Task: estimate the HSE06@PBE result for a nanosheet of In₃AlGa₂Se₆ (indium aluminum gallium selenide) (+2.4% biaxial strain in its plane) (remark: doubtful).
Answer: electron affinity χ 4.33 eV

Task: estimate the DFT-PBEsol result for In4PSb3 in P-4m2 (on the lattice of In4AsSb3).
Answer: Hill-averaged shear modulus G_H 22.09 GPa, Hill-averaged Young's modulus 56.29 GPa, C11 75.24 GPa, C12 18.32 GPa, C13 31.48 GPa and C33 60.51 GPa

Q: What does DFT-PBE give for SrZrO₃ (strontium zirconate) in Amm2?
A: The atomic volume is 14.6 Å^3/atom.
When SrZrO3 (Pnma) is measured, the volume is 13.79 Å³/atom (diffraction).

Task: estimate the DFT-PBE result for RuNbO4 in P21/c.
Answer: maximum spin magnetic moment on a single atom 0.249 μ_B

Q: What does RPBE give for a nanosheet of AsSbSe₃ (remark: doubtful)?
A: The ionisation energy is 5.32 eV.

Task: estimate the DFT (LDA) result for PbBi₂SnO₆ (lead bismuth tin oxide) in R3.
Answer: unit cell dimension a 5.969 Å, cell length c 14.67 Å, D_calc 9.246 g/cm^3 and ⟨d_NN⟩ 2.167 Å

Task: estimate the PET-MAD-S 1.6 (machine-learned potential) result for RhPt intermetallic in R3̄m (-1.6% biaxial strain in the (0001) plane).
Answer: energy difference ΔE with respect to the unstrained lattice 10.14 meV per atom and mean in-plane stress (negative in compression) -7.225 GPa

Q: What does DFT-PBE give for Mg₂Pb (magnesium plumbide) in Fm3̄m (+2% uniaxial strain along [110], other dimensions held)?
A: The mean density of states in a window of roughly ±0.2 eV centred on E_F is 0.108 states/eV per atom, the energy difference ΔE with respect to the unstrained lattice is 2.449 meV per atom and the σ_uniaxial (tensile > 0) is 1.163 GPa.

Q: What does DFT (LDA) give for Sc₂BiFeO₆ (scandium bismuth iron oxide) in R3 (+4.5% biaxial strain in the (11-20) plane)?
A: The net spin moment is 0.50 μ_B/atom.

Task: estimate the DFT (LDA) result for a nanosheet of In₂BiSbSe₃Te₃ (remark: doubtful).
Answer: electron affinity χ 5.32 eV

Task: estimate the MACE-MPA-0 (machine-learned potential) result for Pt₄SiGe₃ in Pm (remark: without LO-TO splitting).
Answer: highest optical phonon frequency at Γ 338 1/cm

Q: What does DFT-r2SCAN give for Ba₃Al₂Si₂ (barium aluminum silicide) in Immm?
A: The atomic volume is 31.6 Å^3/atom.
Experimentally, Ba3Al2Si2 (Immm) has a volume of 29.86 Å³/atom (diffraction).

Task: estimate the DFT-r2SCAN result for CoPtNi₂Si₄ (cobalt platinum nickel silicide) in Pm.
Answer: formation enthalpy -0.54 eV/atom

Task: estimate the LAK result for Pt₂Ni₂GeSi in P6̄m2.
Answer: mean density of states in a window of roughly ±0.2 eV centred on E_F 0.554 states/eV per atom

Q: What does DFT-PBEsol give for Mn₂Fe₂CoNi₃ intermetallic in P4mm?
A: The computed E_gap is 0.00 eV.

Q: What does PBE+U give for Mn₂AgF₆ (manganese silver fluoride) in P321?
A: The unit cell dimension a is 9.467 Å and the cell length c is 4.772 Å.

Q: What does DFT-PBEsol give for CdZnS₂ (cadmium zinc sulfide) in P3m1 (-1.2% uniaxial strain along [0001])?
A: The lowest zone-center optical phonon frequency (negative if imaginary) is 52.86 1/cm.

Q: What does DFT-PBE give for Ag₆SnGe (silver tin germanide) in Pmm2?
A: The D_calc is 9.330 g/cm^3, the ⟨d_NN⟩ is 2.926 Å, the unit cell dimension a is 4.831 Å, the length of lattice vector b is 6.045 Å, the cell length c is 5.111 Å and the ⟨d_NN⟩ (Ag site, 12-fold coordination) is 2.977 Å.

Task: estimate the DFT-PBEsol result for klockmannite copper(II) selenide in P6₃/mmc (-0.8% biaxial strain in the (0001) plane).
Answer: mean density of states in a window of roughly ±0.4 eV centred on E_F 0.312 states/eV per atom, energy difference ΔE with respect to the unstrained lattice 1.809 meV per atom and mean in-plane stress (negative in compression) -1.751 GPa

Task: estimate the DFT-PBE result for HfRuSi (hafnium ruthenium silicide) in F4̄3m (remark: doubtful: it includes the strain energy of another functional's geometry).
Answer: formation enthalpy -0.38 eV/atom

Q: What does DFT-PBEsol give for YScNb₂O₈ (yttrium scandium niobium oxide) in P2 (+1.5% biaxial strain in the (001) plane)?
A: The harmonic average of the effective mass of holes over crystal directions is 1.886 mₑ, the energy difference ΔE with respect to the unstrained lattice is 2.138 meV per atom and the mean in-plane stress (negative in compression) is 2.364 GPa.

Q: What does MACE-MPA-0 (machine-learned potential) give for Ta₆WC₇ (tantalum tungsten carbide) in C2/m?
A: The atomic volume is 11.1 Å^3/atom.

Q: What does DFT-PBEsol give for Sr2HfMnO6 in P4/mmm (+4.5% uniaxial strain along [100], other dimensions held) (remark: not the ground state)?
A: The ⟨d_NN⟩ is 2.104 Å, the shortest O–X distance (X in the first shell) is 1.834 Å and the distance from O to its farthest first-shell neighbor is 2.084 Å.

Q: What does MACE-MPA-0 (machine-learned potential) give for GeTaCSn in Pmm2 (remark: doubtful: it relaxed to a cell whose proportions differ from the given one's by over 8%; without LO-TO splitting)?
A: The highest optical phonon frequency at Γ is 430 1/cm.